We ran HSE06@PBE on a 2D sheet of MoSeTe in P-3m1, #164 (3 layers) (remark: doubtful) and found that its CBM depth below vacuum is 3.36 eV.
We ran PBEsol on the rhombohedral aluminum carbide(10-11) surface in R-3m, #166 (5.8 Å film) and found that its CBM depth below vacuum is 2.61 eV.
When the Sn2CGe(11-20) surface in P3m1, #156 (7.9 Å film) is calculated with PBE, the CBM depth below vacuum is 4.09 eV.
When the alpha-lead(II) fluoride(010) surface (5.8 Å film) is calculated with PBE, the CBM depth below vacuum is 1.47 eV.
We ran PBE+D3 on the In3Al2GaN6(010) surface in Cm, #8 (10.0 Å film) and found that its CBM depth below vacuum is 4.34 eV.
When the InAlNSb(11-20) surface in P3m1, #156 (7.7 Å film) is calculated with r2SCAN, the CBM depth below vacuum is 4.61 eV.
We ran r²SCAN+rVV10 on a 2D sheet of 3R-molybdenum diselenide (5 layers) (remark: doubtful) and found that its CBM depth below vacuum is 4.36 eV.
When a sheet of MnS2 in P-1 (1 layer) is calculated with PBE+D3(BJ), the CBM depth below vacuum is 5.08 eV.
When a sheet of H4SnN2F2 in C2/m (2 layers) is calculated with r2SCAN, the CBM depth below vacuum is 2.15 eV.
When a 2D sheet of SnBiInTe4 in R3m, #160 (1 layer) is calculated with rev-vdW-DF2 (remark: doubtful), the CBM depth below vacuum is 4.73 eV.
We ran HSE06@PBE on the (11-20) surface of Zn3SeTe2 in P3m1 (6.4 Å film) and found that its CBM depth below vacuum is 3.40 eV.
When the (100) surface of TiGeO4 in Cmmm (9.6 Å film) is calculated with r²SCAN+rVV10, the CBM depth below vacuum is 6.27 eV.
We ran PBE on the NaMo3Se3(0001) surface in P63/m, #176 (9.0 Å film) and found that its CBM depth below vacuum is 4.42 eV.
When the (001) surface of alpha-cristobalite GeO2 in P41212 (9.1 Å film) is calculated with PBE, the CBM depth below vacuum is 6.14 eV.
We ran r2SCAN on the (100) surface of In4GaSb5 in Imm2 (4.6 Å film) and found that its CBM depth below vacuum is 3.71 eV.
When the wurtzite indium nitride(10-10) surface (6.1 Å film) is calculated with PBEsol, the CBM depth below vacuum is 4.61 eV. In the lab, InN (P63mc) shows an electron affinity of 5.8 eV (approximate).
When a (110) film of InSb (about 12 Å thick, with Bi for the outermost Sb) is calculated with PBE, the CBM depth below vacuum is 3.64 eV.
We ran HSE06 on a 2D sheet of alpha-germanium selenide (1 layer) and found that its CBM depth below vacuum is 3.16 eV. In the lab, GeSe (Pnma) shows an electron affinity of 4.27 eV (ionisation energy less the band gap).
We ran HSE03 on the Na3As-type sodium phosphide(0001) surface (4.4 Å film) and found that its CBM depth below vacuum is 2.01 eV.
We ran WC on the CuPt-ordered In0.5Al0.5P(11-20) surface in R3m, #160 (6.1 Å film) and found that its CBM depth below vacuum is 5.01 eV.
When the Ge3C(11-20) surface in P-6m2, #187 (9.1 Å film) is calculated with PBE, the CBM depth below vacuum is 4.32 eV.
When the ordered Mg0.5Zn0.5O(11-20) surface in R-3m, #166 (4.5 Å film) is calculated with LDA, the CBM depth below vacuum is 4.26 eV.
We ran revPBE on a 2D sheet of Zr2S2TeSe and found that its CBM depth below vacuum is 4.93 eV.
When the γ-lithium aluminum oxide(001) surface (6.3 Å film) is calculated with LDA, the CBM depth below vacuum is 2.84 eV.
We ran optB86b-vdW on a (100)-oriented film of Al3P2As (about 8 Å thick ({110} on the underlying cubic axes), with N for the outermost As) and found that its CBM depth below vacuum is 4.08 eV.
When a sheet of In8Te2Se5S in Pm (1 layer) is calculated with PBE0@PBE, the CBM depth below vacuum is 3.73 eV.
We ran HSE06@PBE on the rutile hafnia(001) surface (8.1 Å film) and found that its CBM depth below vacuum is 1.70 eV. In the lab, HfO2 (phase not stated) shows an electron affinity of 2.5 eV.
We ran PBEsol+D3(BJ) on a 2D sheet of LaOBiSe2 and found that its CBM depth below vacuum is 4.52 eV.
When a 2D sheet of ordered W0.5Mo0.5Se2 in Pmma, #51 (2 layers) is calculated with PBE+D3(BJ), the CBM depth below vacuum is 3.89 eV.
We ran AM05 on a (110)-oriented film of Si2N2O (disilicon dinitride oxide) (about 14 Å thick, with Sb for the outermost N) and found that its CBM depth below vacuum is 4.20 eV.
When the SrZrO2(11-20) surface in R3m, #160 (5.5 Å film) is calculated with HSE06, the CBM depth below vacuum is 2.42 eV.
We ran HSE06@PBE on the (110) surface of BN in F-43m (9.0 Å film) and found that its CBM depth below vacuum is 3.81 eV. Experimentally, BN (cubic, F-43m) has an electron affinity of -0.3 eV.